ordered Zn0.5Cd0.25Hg0.25S0.75Se0.25 (Pm, monoclinic) (+1.2% (001) biaxial strain) was studied in r²SCAN (remark: without LO-TO splitting), where its highest zone-center phonon equals 306 cm⁻¹.
In the lab, SnO2 (rutile, P42/mnm) shows a highest zone-centre phonon of 779.5 cm⁻¹ (powder, 80 K, Raman spectroscopy). α-PbO2-type SnO2 (Pbcn) was studied in r²SCAN (remark: without LO-TO splitting), where its highest zone-center phonon equals 744 cm⁻¹.
SrB2HfO6 (R-3c, rhombohedral) was studied in GGA-PBEsol (remark: without LO-TO splitting), where its highest zone-center phonon equals 1241 cm⁻¹.
SrZrO3 (Imma, orthorhombic) was studied in GGA-PBEsol (remark: without LO-TO splitting), where its highest zone-center phonon equals 788 cm⁻¹.
In7Zn2 (P-31m, trigonal) (fixed In7Pb2 cell) was studied in GGA-PBEsol (remark: without LO-TO splitting), where its highest zone-center phonon equals 95 cm⁻¹.
NbTaSi2C4 (P3m1) was studied in PET-OMAD-S (machine-learned potential) (remark: without LO-TO splitting), where its highest zone-center phonon equals 724 cm⁻¹.
Measurements on ZnSiP2 (I-42d) find a highest zone-centre phonon of 494 cm⁻¹ (optical phonon spectroscopy). chalcopyrite ZnSiP2 (I-42d, tetragonal) was studied in vdW-DF (remark: without LO-TO splitting), where its highest zone-center phonon equals 460 cm⁻¹.
Within HISS+SOC, L12 TaRh3 (uniaxial [001] strain of +2.4%, laterally clamped) (remark: without LO-TO splitting) is found to have a highest zone-center phonon of 247 cm⁻¹.